Formula, Space group, Case, Method, Remark, Volume [Å³/atom], experiment
Al2NP, "P3m1, no. 156", -, DFT-LDA, -, 14.6, -
wurtzite indium phosphide, -, -, GFN1-xTB (tight binding), -, 26.7, InP (F-43m): volume = 25.03 Å³/atom (diffraction)
β-germanium nitride, "P63/m, no. 176", P63 before optimization, PET-OMat-S (machine-learned potential), -, 12.7, -
NiCuIn, "P3m1, no. 156", -, DFT-LDA, -, 13.4, -
Li2Ca2SbAs, "Pmm2, no. 25", [100] axis strained uniaxially by -1.2%, PET-MAD-S 1.6 (machine-learned potential), -, 23.2, -
MgLaLuSe4, I4mm, -, MACE-MPA-0 (machine-learned potential), -, 26.1, -
Mo3CrN4, "P-3m1, no. 164", [1-100] axis strained uniaxially by -1.6%, DFT (PBEsol), -, 9.2, -
hafnium germanate (HfGeO4), "R-3m, no. 166", -, PET-OMat-S (machine-learned potential), -, 25.6, HfGeO4 (I41/a): volume = 10.34 Å³/atom (diffraction)
La2PN, "P4/mmm, no. 123", -, DFT (PBE), -, 23.5, -
TaNbS5, "I4mm, no. 107", -, SevenNet-l3i5 (machine-learned potential), doubtful: it relaxed to a cell whose proportions differ from the given one's by over 8%, 35.2, -
Ni2OSBr2, "Pmm2, no. 25", under 4.5 GPa pressure, DFT-LDA, -, 15.9, -
In2PSb, "R-3m, no. 166", -, DFT-LDA, -, 23.4, -
IrCoGeSi, "P21, no. 4", [001] axis strained uniaxially by -2%, r2SCAN meta-GGA, -, 12.8, -
Ba2HfZrO6, P4/mmm, +1.5% uniaxial strain along [100], PET-OMat-S (machine-learned potential), -, 15.1, -
Lu2Pd2Sn, "P4/mbm, no. 127", -, r²SCAN+rVV10, -, 20.6, -
Zn2Sc3AlO8, "R-3m, no. 166", under biaxial strain of +1% in the (0001) plane, rigid-ion Morse (force field), -, 11.4, -
SrMgHfZrO6, "Pmm2, no. 25", under 4 GPa pressure, DFT (PBEsol), -, 13.6, -
MgZnO2, P3m1, -, DFT (PBE), -, 12.3, -
Ti2CO2, I-4m2, at 9 GPa, DFT (PBE), -, 11.7, -
NiAs-type molybdenum mononitride, -, under 10 GPa pressure, optB88-vdW, -, 9.9, MoN (P63mc) at ambient pressure: volume = 10.01 Å³/atom (diffraction)
BaNi2Mn2O8, R-3, -, PBE+U, -, 12.8, -
Ag4FeNi3O8, C2/m, -, PBE+U, -, 12.2, -
PtSn4-type IrSn4, -, under biaxial strain of +1.5% in the (001) plane, DFT (PBEsol), -, 23.0, unstrained IrSn4 (I41/acd): volume = 22.66 Å³/atom (diffraction)
Y4MgZnS8, "F-43m, no. 216", -, DFT (PBEsol), -, 23.5, -